DFT results

Q: What does DFT (PBEsol) give for a silicon substitutional on aluminum in Heusler TiCo2Al (sublattice concentration 1/8)?
A: The electronic density of states near the Fermi level (within about 0.4 eV) is 0.575 states/eV per atom, the spin polarization near E_F is 36.96 %, the net magnetic moment of the simulation cell (spin only) is 8.792 μ_B and the maximum atom-resolved spin moment is 0.648 μ_B.

Task: estimate the HSE06 hybrid DFT result for the (100) surface of CuSn4 (space group P4/nbm) (6.3 Å film).
Answer: calculated energy band gap 0.00 eV

Task: estimate the r2SCAN meta-GGA result for the (11-20) surface of La3P2S (space group P-3m1, no. 164) (slab thickness = 10.5 Å).
Answer: mean NN distance 2.896 Å, film thickness (nucleus to nucleus) 8.432 Å and separation of the closest pair of atoms 2.830 Å

Q: What does HSE06 hybrid DFT give for the (110) surface of Ti3Ir (space group Fm-3m, no. 225) (slab thickness = 4.4 Å)?
A: The calculated energy band gap is 0.00 eV.
When bulk Ti3Ir (Pm-3n) is measured, the band gap is 0 eV (a metal, no gap).

Q: What does r2SCAN meta-GGA give for the (010) surface of TlCdSb (space group Pnma) (4.9 Å film)?
A: The mean NN distance is 2.907 Å, the film thickness (nucleus to nucleus) is 2.880 Å and the separation of the closest pair of atoms is 2.782 Å.

Task: estimate the TM result for the (110) surface of Sr2RuH6 (space group Fm-3m, no. 225) (slab thickness = 8.0 Å).
Answer: E_vac − E_VBM 3.88 eV

Q: What does HSE06 hybrid DFT give for a tantalum substitutional on scandium in MgScRhIn3 (space group Pmma, no. 51) (sublattice concentration 1/4)?
A: The substitution energy E_sub is 3.04 eV.

Q: What does DFT (PBEsol) give for the (110) surface of Ni3Sn2Sb (space group Cmcm, no. 63) (slab thickness = 11.8 Å)?
A: The work function φ is 4.61 eV.